half-Heusler ZrNiSn, temperature: 900 | r2SCAN+rVV10 | LTC in the direction of easiest heat flow at 900 K from the phonon Boltzmann equation at the r2SCAN level 5.99 W/(m·K) | average lattice thermal conductivity κL at 900 K without isotope scattering (Boltzmann transport equation, r2SCAN) 6.15 W/(m·K) | four-phonon contribution to the total scattering rate of heat-carrying phonons at 900 K (BTE, r2SCAN) 11.8 % | Λ50 at 900 K (phonon BTE, r2SCAN) 14.8 nm | lattice contribution to the thermal conductivity along a at 900 K (Boltzmann transport, r2SCAN functional) 5.99 W/(m·K) | component of the lattice thermal conductivity tensor along b at 900 K (DFT-r2SCAN, BTE) 5.99 W/(m·K)
Ba4CaCu2V4F28 (space group C2) | r2SCAN+U | lowest zone-center optical phonon frequency 28 cm^-1
Mg8In (space group I4/mmm) | isotropic Eliashberg theory in r2SCAN | superconducting transition temperature from isotropic Eliashberg theory 0.0 K
Sr2Ge3O8 (space group C2/m) | an optimally tuned hybrid with spin-orbit coupling | calculated band gap Eg 5.75 eV
cobalt ludwigite (Co3O2(BO3)) | r2SCAN+U | ρ 5.36 g/cm3 | decomposition energy ΔEd (compound minus competing phases) 27 meV/atom
half-Heusler ScNiBi | perturbation theory (r2SCAN) | ion-clamped dielectric constant passed to AMSET 19.1
Y2Rh3In (space group R-3m) | r2SCAN | ρ 8.73 g/cm3 | decomposition energy ΔEd (compound minus competing phases) 87 meV/atom | atomization energy per atom 5.24 eV atom⁻¹ | electronic density of states at the Fermi level N(EF) 0.55 per eV per atom
cation-ordered rock-salt Li3NbO4 | a fit to the RPA's screening (on r2SCAN's bands) | range-separation parameter of the model dielectric function 1.41 Å⁻¹
Sr2Ti2As2OF2 (space group I4/mmm) | r2SCAN | ΔEf -2.64 eV atom⁻¹
GdIn3 (space group Pm-3m) | r2SCAN | shear elastic modulus 31 GPa | E 80 GPa
ScSe3 (space group Cmcm) | HSE06 with spin-orbit coupling | bandgap calculated using HSE06 with SOC 0.00 eV | HSE06 topologically non-trivial gap 0.00 eV
Be2Sn2AsP3 (space group C2) | r2SCAN+rVV10 | volume per atom 20.2 Å³ per atom
Sc3GeSe2 (space group Immm) | r2SCAN | 300 K resistivity of 8-nm-wide square nanowires from r2SCAN, corrected for spin-orbit interaction where applicable 30.0 μΩ-cm | electron momentum relaxation time at 300 K (Drude model) 16.0 fs | Ziman resistivity ρe-ph at T = 77 K (r²SCAN plus SOC correction, if any) 2.28 μΩ-cm | ħω_p (r²SCAN) 3.95 eV | phonon-limited TCR at 300 K (r2SCAN, including any SOC correction) 0.379 % per K | r2SCAN electrical resistivity anisotropy ratio (max/min, including any SOC correction) 1.22
Pd2HfIn (space group Fm-3m) | r2SCAN | plasma frequency anisotropy ωp,mid/ωp,max along the principal axes 1 | integrated solar absorptance A_sol of an optically flat surface 44 % | visible light transmittance of a film 10 nm thick 50 % | plasmonic figure of merit −ε′/ε″ at 800 nm 0.732 | reflectance (800 nm) 67 % | ΔR between polarizations at 800 nm 0 points
Mg4ZnSe5 (space group Cmc21) | r2SCAN | ρ 3.63 g/cm3 | decomposition energy ΔEd (compound minus competing phases) 7 meV/atom | atomization energy per atom 3.44 eV atom⁻¹
Zr4In2N (space group I4_1/amd) | r2SCAN | current spin polarisation (positive for majority spin) 0.00 % | lowest plasma frequency ωp along any direction 1.81 eV | largest plasma energy ħω_p along any direction 2.08 eV | resistivity–mean free path product 37.7 10⁻¹⁶ Ω m² | ρ0λ along the optimal transport axis 31.8 10⁻¹⁶ Ω m² | ρλ along the worst axis 41.6 10⁻¹⁶ Ω m²
Cu3MgFe2O8 (space group C2/m) | r2SCAN+U | largest atom-resolved magnetic moment 3.70 Bohr magnetons | saturation magnetisation μ_0M_s 0.41 T | absolute DOS spin polarization at EF 100 % | energy by which FM order is favored over the best competing order -193 meV per magnetic atom
BiScO3 (space group R3c) | r2SCAN+rVV10 | volume per atom 13.6 Å³ per atom; vs experimental value: BiScO3 (C2): volume = 13.73 Å³/atom (diffraction)
Sc2GeTe4 (space group C2/m) | r2SCAN+rVV10 | LTC in the direction of easiest heat flow at 300 K from the phonon Boltzmann equation at the r2SCAN level 1.36 W/(m·K)
Tb2RhAl3 (space group P63/mmc) | r2SCAN (remark: 4f moments left out) | magnetic moment per atom 0.00 Bohr magnetons per atom
Zn2GeS4 (space group I-42m) | HSE06 | calculated smallest direct gap 3.60 eV | ρ 3.63 g/cm3 | decomposition energy ΔEd (compound minus competing phases) 17 meV/atom
(C4H4N2)(C2I2) (space group P-1), (110) face | r2SCAN+rVV10 | surface energy per unit area 0.20 J/m2
orthorhombic SrSnO3 (space group Pnma) | r2SCAN+rVV10 | ΔEf -2.57 eV atom⁻¹
CdSn2Sb2 (space group R-3m) | r2SCAN+rVV10, for the best-conducting or the mean polarisation (remark: above a zero of ε1 at 1.23 eV that is too damped to count) | lowest plasmon energy ħω_p (highest-conductivity or averaged polarization) 13.68 eV